Computed values

Calculations on NbFeGe (Ima2) (non-spin-polarized) with r2SCAN yield an enthalpy of formation of -0.2 eV per atom. Calculations on YCu3Se3 (R-3) with HSE06 yield a volume per atom of 20 A^3/atom. With r2SCAN's bands fitted to HSE06's (with spin-orbit coupling), we obtain for AgZn2InTe4 (I-42m) an electronic band gap used (HSE06 hybrid functional, spin-orbit effects included) of 1.28 eV. With r2SCAN, we obtain for Ta3VO8 (Cm) an enthalpy of formation of -2.9 eV per atom. Calculations on SmTaN2 (Pnma) with r2SCAN yield a minimum ħω_p over polarizations of 2.13 eV, a ratio of the second-largest to the largest principal plasma energy of 0.80, a solar absorption efficiency of a flat surface of 52 %, a daylight transmittance at a film thickness of 10 nm of 42 %, a −ε′/ε″ (633 nm) of 0.16 and an optical reflectance for 633 nm light of 52 %. Calculations on Ti4SiN2 (Cmcm) with r2SCAN, from the optical spectrum yield an intraband plasma frequency of 3.03 eV. Calculations on HfTiCN (R3m) with r2SCAN+DMFT at 600 K with no U on the anions yield an optical spectral weight ratio SW_DMFT/SW_band (0.5 eV cutoff) of 99 %, a light transmittance τv (metal film, thickness 10 nm, DMFT) of 60 %, a flat-surface solar absorptivity calculated by DMFT of 45.9 %, a DMFT-calculated linear absorption coefficient for 5000 nm light of 59.9 per μm, a reflectivity at 5000 nm (DMFT) of 97 % and a PM-phase bandgap Eg in the DMFT calculation of optical spectra of 0.0 eV. Calculations on SrPdSnSb (Cmcm) with r2SCAN+rVV10 yield a volume per atom of 26 A^3/atom. With PBEsol, we obtain for Heusler Co2FeSi an average phonon-limited current spin polarization of 95 %, a largest phonon-limited transport spin polarisation along any direction of 95 %, a magnitude of the average transport spin polarization (electron–phonon scattering only) of 95 % and a phonon contribution to the resistivity at T = 300 K along the best-conducting axis of 7.02 uOhm cm. With r2SCAN, we obtain for NbPt6Ga (P4/mmm) a twice the first moment of the Eliashberg function α²F(ω) in r2SCAN of 24 meV² and an ω_log of 9.2 meV. With r2SCAN, averaged at 300 K, over all directions, we obtain for SrSi2O5 (C2/c) a ⟨mh*⟩ of 4.82 m₀. Calculations on K3SbS4 (Cmc21) with HSE06 yield a computed band gap Eg of 3.4 eV. With HSE06, we obtain for Mg2SnSiP4 (I-4) a computed direct band gap of 2.33 eV, a ρ_calc of 2.90 g/cm^3 and a formation energy ΔEcp relative to the most competing phases of 5 meV/atom. Calculations on Rb3Se5 (P1) with r2SCAN yield a computed direct band gap of 0.63 eV. Calculations on Hf2Ge (I4/mcm) with r2SCAN yield an enthalpy of formation of -0.7 eV per atom. Calculations on Zr3Rh5 (Cmcm) with r2SCAN yield a ρ_calc of 9.94 g/cm^3, a formation energy ΔEcp relative to the most competing phases of -31 meV/atom, an atomisation energy per atom of 6.38 eV per atom and an electronic DOS g(EF) of 0.37 per eV per atom. Calculations on strontium scandate (Cmcm) with r2SCAN yield a static εr of 21. Calculations on MgCdBe2Se4 (I-42m) with r2SCAN+rVV10 yield a net magnetic moment μ of 0.0 Bohr magnetons per atom. Calculations on CaNiIn2 (Cmcm) with r2SCAN+rVV10, from the optical spectrum yield an intraband plasma frequency of 4.68 eV. With r2SCAN, we obtain for B2AsP (P-4m2) a fully quasi-harmonic mean linear thermal expansivity at T = 300 K computed with r2SCAN of 3.7 ppm/K and a r²SCAN fraction of the positive part of CTE(300 K) compensated by modes with γi < 0 of 0.00 %. With r2SCAN, we obtain for Zr2SnSi3 (Pmmn) a net magnetic moment μ of 0.0 Bohr magnetons per atom. Calculations on Hf3GeO8 (I-42m) with an optimally tuned hybrid (PBE-based, with a spin-orbit correction) yield a computed Eg,dir − Eg,fund (OT hybrid functional) of 0.13 eV. With r2SCAN, we obtain for Gd3GaO6 (Cmc2_1) a Λ50 at 300 K (phonon BTE, r2SCAN) of 65.3 nm and a four-phonon scattering rate of heat-carrying phonons normalized to their total rate at 300 K (Boltzmann equation, r2SCAN functional) of 6.0 %. Calculations on CaSnTeO6 (P312) with r2SCAN yield a volume per atom of 13 A^3/atom. Calculations on MnP-type PdGe (Pnma) with r2SCAN, from the Fermi surface yield a mean plasma frequency of 5.13 eV. With r2SCAN+U, we obtain for α-iron(II) sulfate (Cmcm) a volume per atom of 12 A^3/atom. Experiment gives FeSO4 (Pnma) a volume of 11.81 Å³/atom (293 K, diffraction). With r2SCAN, we obtain for Cu5Sn2Te7 (C2) an enthalpy of formation of -0.2 eV per atom. With anisotropic Eliashberg theory in r2SCAN, we obtain for La3Ni4Ge4 (Immm) an anisotropic Migdal–Eliashberg critical temperature Tc calculated with r²SCAN of 2.8 K. Calculations on CuMn2O5 (C2/c) with r2SCAN+U yield a largest atom-resolved magnetic moment of 2.57 μ_B, a Js of 0.75 T and an energetic preference for ferromagnetism over the lowest-lying alternative ordering of -52 meV per magnetic atom. With G0W0 with spin-orbit coupling, we obtain for double perovskite Ba2ScSbO6 a computed band gap Eg of 6.1 eV. Experimentally, it has a band gap of 4.2 eV (powder, diffuse reflectance). Calculations on Cu3AsSe3S (Cm) with r2SCAN yield a ρ_calc of 5.41 g/cm^3, a formation energy ΔEcp relative to the most competing phases of 13 meV/atom, an atomisation energy per atom of 3.35 eV per atom and an electronic DOS g(EF) of 0.20 per eV per atom. Calculations on Hf3ZnN (Cmcm) with r2SCAN yield a ρ_calc of 12.56 g/cm^3, a formation energy ΔEcp relative to the most competing phases of -50 meV/atom, an atomisation energy per atom of 6.10 eV per atom and an electronic DOS g(EF) of 0.61 per eV per atom.